Calculated properties

1. trigonal Te(0001) slab, d_slab = 11.9 Å: HSE06 calculated band gap 0.43 eV; vs measured: bulk Te (P3121): band gap 0.33 eV
2. SrHF (#119), selenium at the fluorine position, +0.75% biaxial strain in the (001) plane, 1/8 doping: PBEsol calculated width of the largest electronic gap close to EF 3.175 eV, calculated gap between the highest occupied and lowest unoccupied levels 0.000 eV
3. GaAlP2(11-20) slab (#156), d_slab = 3.8 Å: TPSS electron affinity 3.72 eV
4. BiSc2SbSe2Te4, ultrathin sheet: PBEsol (remark: doubtful: it includes the strain energy of another functional's geometry) enthalpy of mixing from the two-dimensional end members BiSb3Se2Te4 and BiSc3Se2Te4 of the same structure type 9.312 meV per atom
5. TiO2 (#154): PBEsol highest phonon frequency at q = 0 for the cell used in the calculation 975.1 1/cm
6. Sn3Si4 (#160): MACE-MPA-0 (machine-learned potential) heat of formation 0.16 eV/atom
7. Hg2SSe (#115), neutral vacancy on the mercury sublattice, 32-atom simulation cell, with respect to the elemental phases: PBEsol formation energy 2.00 eV
8. Ga-jadeite (NaGaSi2O6): r2SCAN+rVV10 (remark: doubtful: it includes the strain energy of another functional's geometry) heat of formation -2.77 eV/atom
9. wurtzite AlN (P63mc), (11-20) surface, 4.7 Å film: PBE0@PBE ionization potential 6.64 eV; vs measured: AlN (P63mc): ionisation energy 9.5 eV (air-exposed epitaxial film, unchanged after sputter and anneal, synchrotron ARUPS)
10. InSb(100) slab (#44), d_slab = 16.8 Å: PBE (remark: doubtful: it includes the strain energy of another functional's geometry) surface energy γ 0.29 J m⁻²
11. MgZn2S2Se(11-20) slab (#156), d_slab = 5.9 Å: PW91 electron affinity 3.16 eV
12. Si3GeN4O2 (#1): WC average electron effective mass 0.52 m₀